When Al₃GaZn₂ (space group P3̄m1) is calculated with DFT (r2SCAN), the calculated energy band gap is 0.00 eV.
When O₂₉Sc₆Si₁₀ (space group C2) is calculated with an optimally tuned hybrid, the calculated energy band gap is 8.24 eV.
We ran hybrid DFT (HSE06) on Ga₄N₆Zn₃ (space group Pnnm) and found that its calculated energy band gap is 1.72 eV.
When As₂BaGeSn (space group P4₂mc) is calculated with hybrid DFT (HSE06), the calculated energy band gap is 0.88 eV.
When GeHfSi (space group Cmcm) is calculated with DFT (r2SCAN), the calculated energy band gap is 0.00 eV.
When Dy₂O₆TiZn (space group Pm) is calculated with hybrid DFT (HSE06) (remark: 4f levels left out), the calculated energy band gap is 4.95 eV.
We ran DFT (r2SCAN) on Pt₄SbSn₃YZr₃ (space group P4̄3m) and found that its calculated energy band gap is 1.12 eV.
When Cs₂₈HgP₁₄Zn₇ (space group R3̄) is calculated with DD-RSH-CAM with r2SCAN's spin-orbit coupling, the calculated energy band gap is 2.10 eV.
When HoLiSe₂ (space group R3̄m) (start: r²SCAN) is calculated with GW (G0W0 from r2SCAN) (remark: 4f levels left out), the calculated energy band gap is 3.03 eV.
When O₈SnZr₃ (space group Pmmm) is calculated with DD-r2SCANH with spin-orbit coupling, the calculated energy band gap is 5.06 eV.
When BiGeC₂NH₈S₄ (space group P2₁) is calculated with hybrid DFT (HSE06), the calculated energy band gap is 2.86 eV.
We ran DFT (r2SCAN) on CN₈V₉ (space group P6̄m2) and found that its calculated energy band gap is 0.00 eV.
We ran DD-RSH-CAM with spin-orbit coupling on GeMgN₂ (space group I4̄2d) and found that its calculated energy band gap is 4.65 eV. Experimentally, GeMgN2 (Pna21) has a band gap of 4.28 eV (film, optical transmittance).
When InSnTe₃Y (space group P3m1) is calculated with r2SCAN+rVV10, the calculated energy band gap is 0.00 eV.
We ran hybrid DFT (HSE06) on AsGe₂Si₄ (space group P3̄m1) and found that its calculated energy band gap is 0.82 eV.
When Fe₂GeHf (space group Fm3̄m) is calculated with hybrid DFT (HSE06), the calculated energy band gap is 1.72 eV.